| Formula | Symmetry | Case | Theory | Remark | Result | measured |
|---|---|---|---|---|---|---|
| SrIr3Ga2 | P6/mmm, no. 191 | - | optB86b-vdW | - | V/N 18 Å³/atom | - |
| InSiS3 | P-31m, no. 162 | - | PET-MAD-S 1.6+D3(BJ) (machine-learned potential) | - | formation energy from the elements -0.8 eV atom⁻¹ | - |
| AlB2-type NbB2 | - | under +3.6% shear between [11-20] and [0001] | MACE-MPA-0 (machine-learned potential) | without LO-TO splitting | highest Γ-point phonon frequency 764 cm^-1 | - |
| SbRh3 | Pm-3m | +1.2% biaxial strain in the (001) plane | PET-OMat-S (machine-learned potential) | without LO-TO splitting | highest Γ-point phonon frequency 210 cm^-1 | - |
| HgIn4As4Se | R3m, no. 160 | - | r²SCAN | without LO-TO splitting | highest Γ-point phonon frequency 224 cm^-1 | - |
| YAlTe2 | Pm, no. 6 | - | HSE06 | - | V/N 26 Å³/atom | - |
| InGa4P2Bi3 | I-4m2, no. 119 | - | MACE-MPA-0 (machine-learned potential) | - | V/N 29 Å³/atom | - |
| CdSiPAs | I2_12_12_1, no. 24 | - | CAM-B3LYP | - | theoretical smallest valence-to-conduction band gap at the same k-point 4.438 eV | - |
| InGaAl2N4 | I-4 | +3% biaxial strain in the (001) plane | r²SCAN | - | minimum optical phonon frequency ω_min at the Γ point (imaginary modes negative) 187.0 cm^-1 | - |
| Ca2PF | Pmmn | - | GGA-PBEsol | - | V/N 21 Å³/atom | - |
| Ni8AgAu | P2/m, no. 10 | - | EAM (force field) | - | Voigt–Reuss–Hill shear modulus 47.00 GPa; VRH-averaged elastic modulus E 125.7 GPa; ω_max(Γ) of the simulation cell 289.1 cm^-1; mixing energy relative to Ni4Ag and Ni4Au in the R-3m structure 1.332 meV/atom; Poisson's ratio from the Hill-averaged bulk and shear moduli 0.337; longitudinal wave velocity of the polycrystalline aggregate 4.293 km s⁻¹ | - |
| CoB | Pnma | -1.5% biaxial strain in the (010) plane | r²SCAN+rVV10 | - | theoretical electronic band gap 0.0 eV | unstrained CoB (Pnma): band gap = 0 eV (a metal, no gap) |
| B4 MgSe | - | - | PET-OMat-S (machine-learned potential) | - | V/N 27 Å³/atom | - |
| NbVMo2 | P4/mmm, no. 123 | - | GGA-PBEsol | - | compression modulus 236 GPa | - |
| CrIn2SbO8 | Cmmm, no. 65 | - | GGA-PBEsol | without LO-TO splitting | highest Γ-point phonon frequency 749 cm^-1 | - |
| Ti5Co | Cmmm, no. 65 | - | GGA-PBEsol | - | θD^el 389.9 K | - |
| SrAuCuGe2 | I-4m2, no. 119 | +2.25% isotropic strain within the (001) plane | r²SCAN | without LO-TO splitting | highest Γ-point phonon frequency 205 cm^-1 | - |
| Nb2GaC | R3m, no. 160 | - | r²SCAN | - | electronic DOS in a window of about ±0.2 eV centered on the Fermi energy 0.379 states/eV per atom; average vF 4.980 10⁵ m/s | - |
| CuAuAl2O4 | P-6m2, no. 187 | superlattice period 1 + 1 | GGA-PBEsol | - | V/N 11 Å³/atom | - |
| Cu3VO3Te | R3m, no. 160 | - | MS2 | - | theoretical smallest valence-to-conduction band gap at the same k-point 1.701 eV | - |
| Ti2WPd | P4/mmm, no. 123 | - | EAM (force field) | - | V/N 17 Å³/atom | - |
| cubic SnTe | - | -0.75% [001] uniaxial strain | LDA | doubtful | minimum optical phonon frequency ω_min at the Γ point (imaginary modes negative) 21.92 cm^-1 | - |
| TiAs2 | P6_422, no. 181 | - | GGA-PBEsol | - | formation energy from the elements -0.6 eV atom⁻¹ | - |
| NbAl3 | P4/mmm, no. 123 | - | PET-OMAD-S (machine-learned potential) | - | elastic modulus C44 27.84 GPa; Poisson's ratio from the Hill-averaged bulk and shear moduli 0.364; longitudinal wave velocity of the polycrystalline aggregate 5.774 km s⁻¹; transverse elastic wave velocity in the polycrystal 2.667 km s⁻¹; θD^el 352.3 K | - |
| CdMg2Zn2STe4 | Cm, no. 8 | - | SG4 | - | theoretical electronic band gap 1.3 eV | - |
| YHfCu4 | P4/mmm | - | r²SCAN+SOC | - | formation energy from the elements -0.1 eV atom⁻¹ | - |
| TaHfMo4 | P-3m1, no. 164 | - | r²SCAN | - | theoretical density 12.29 g cm⁻³; mean nearest-neighbour (NN) spacing 2.745 angstrom; length of lattice vector a 4.479 angstrom; unit-cell edge length c 5.782 angstrom; average Hf-site bond length (8 nearest neighbors) 2.812 angstrom | - |
| InAl2P2Sb | Imm2, no. 44 | using the InAl2P2As cell parameters | GGA-PBEsol | doubtful: the gap is so narrow that the bands may be crossed or inverted | theoretical smallest valence-to-conduction band gap at the same k-point 0.068 eV | - |
| InAsS | P21/m | - | r²SCAN | - | minimum optical phonon frequency ω_min at the Γ point (imaginary modes negative) -30.55 cm^-1 | - |
| In4GaP3As2 | Imm2 | - | GGA-PBEsol | - | Voigt–Reuss–Hill shear modulus 32.26 GPa; VRH-averaged elastic modulus E 82.91 GPa; Poisson's ratio from the Hill-averaged bulk and shear moduli 0.285; Vickers hardness HV from an empirical formula 4.871 GPa; longitudinal wave velocity of the polycrystalline aggregate 4.607 km s⁻¹ | - |
| BeZn2Se3 | Imm2, no. 44 | - | r²SCAN | - | minimum optical phonon frequency ω_min at the Γ point (imaginary modes negative) 74.00 cm^-1; direction-averaged optical dielectric constant 6.117; direction-averaged n(0) 2.473 | BeZn2Se3 (alloy, F-43m): refractive index = 2.4187 (ellipsometry in the visible) |
| Cs2SrMg2S4 | C2/m, no. 12 | +0.8% isotropic strain within the (001) plane | MACE-MPA-0+D3(BJ) (machine-learned potential) | without LO-TO splitting | highest Γ-point phonon frequency 353 cm^-1 | - |